Calculated properties

Experiment gives Si3N4 (amorphous) an electron affinity of 2 eV. r²SCAN predicts that the beta-silicon nitride(0001) surface in P63/m, no. 176 (film 7.3 angstroms in thickness) has an electron affinity χ of 3.6 eV.
In the lab, GaSe (phase not stated) shows an electron affinity of 3.35 eV. PBE+D3(BJ) gives a 2D sheet of δ-gallium selenide in P63mc, no. 186 (3-layer slab) an electron affinity χ of 4.0 eV.
GGA-PBEsol predicts that the hexagonal tin(0001) surface in P63/mmc, no. 194 (H-passivated thin film, t = 7.5 Å) has an electron affinity χ of 4.4 eV.
GGA-PBEsol predicts that the hexagonal InGaO3(10-10) surface (film 8.6 angstroms in thickness) has an electron affinity χ of 5.1 eV.
As measured, Bi2Te3 (R-3m) has an electron affinity of 5.2 eV. PBEsol+D3(BJ) predicts that a sheet of Bi2Te3 in R-3m (2 layers) has an electron affinity χ of 4.3 eV.
HSE06@PBE gives a 2D sheet of triclinic Sn3Se4S2 in P-1, no. 2 (1L nanosheet) an electron affinity χ of 5.0 eV.
MS2 gives the (11-20) surface of Cd2HgS2Se in P3m1 (6.4 Å film) an electron affinity χ of 4.3 eV.
GGA-PBE predicts that a 2D sheet of SnSeS has an electron affinity χ of 5.2 eV.
HSE gives the rhombohedral PbSnSSe(11-20) surface in R3m, no. 160 (film 12.6 angstroms in thickness) an electron affinity χ of 3.3 eV.
Experimentally, SnS2 (P-3m1) has an electron affinity of 4.16 eV (single crystal, 300 K, slight surface contamination, possible band bending, XPS and IPES). HSE06@PBE predicts that a 2D sheet of 4H-tin disulfide (5-layer slab) (remark: doubtful) has an electron affinity χ of 5.1 eV.
Experiment gives GeS (Pnma) an electron affinity of 4.11 eV (photoemission ionisation energy minus band gap). GGA-PBE predicts that a 2D sheet of orthorhombic germanium monosulfide in Pnma, no. 62 (2-layer slab) has an electron affinity χ of 3.4 eV.
GGA-PBE predicts that the orthorhombic SrCa2F6(110) surface in Immm, no. 71 (film 9.8 angstroms in thickness) has an electron affinity χ of 1.4 eV.
GGA-PBE predicts that the orthorhombic PbSnO2(110) surface in Imma, no. 74 (film 5.9 angstroms in thickness) has an electron affinity χ of 3.2 eV.
GGA-PBE gives the (10-10) surface of SrMg2FeH8 in P-3m1 (11.7 Å film) (remark: doubtful) an electron affinity χ of 2.4 eV.
r²SCAN predicts that the monoclinic B2NAs(010) surface in C2/m, no. 12 (film 6.6 angstroms in thickness) has an electron affinity χ of 4.8 eV.
GGA-PBEsol predicts that the (11-20) surface of MgInAlO4 in R3m (4.9 Å film) has an electron affinity χ of 3.9 eV.
r2SCAN+D3(BJ)-ATM gives the (110) surface of ScInN2 in P4/mmm (9.2 Å film) an electron affinity χ of 3.5 eV.
HSE06@PBE gives the corundum-type indium sulfide(0001) surface (film 8.9 angstroms in thickness) an electron affinity χ of 4.8 eV.
vdW-DF-cx predicts that the monoclinic ordered In2S2.5Se0.5(100) surface in C2, no. 5 (film 19.5 angstroms in thickness) has an electron affinity χ of 5.5 eV.
GGA-PBEsol predicts that the c-silicon(001) surface (H-passivated thin film, t = 8.2 Å) has an electron affinity χ of 3.7 eV.
GGA-PBE gives the hexagonal KSrCO3F(11-20) surface in P-6m2, no. 187 (film 10.5 angstroms in thickness) an electron affinity χ of 1.7 eV.
DFT-LDA gives a 2D sheet of orthorhombic palladium disulfide in Pbca, no. 61 (4-layer slab) an electron affinity χ of 4.9 eV.
rev-vdW-DF2 predicts that a 2D sheet of 3R-molybdenum diselenide in R3m, no. 160 (3-layer slab) (remark: doubtful) has an electron affinity χ of 4.1 eV.
GGA-PBEsol gives the (110) surface of YScInN3 in I4mm (7.0 Å film) an electron affinity χ of 2.8 eV.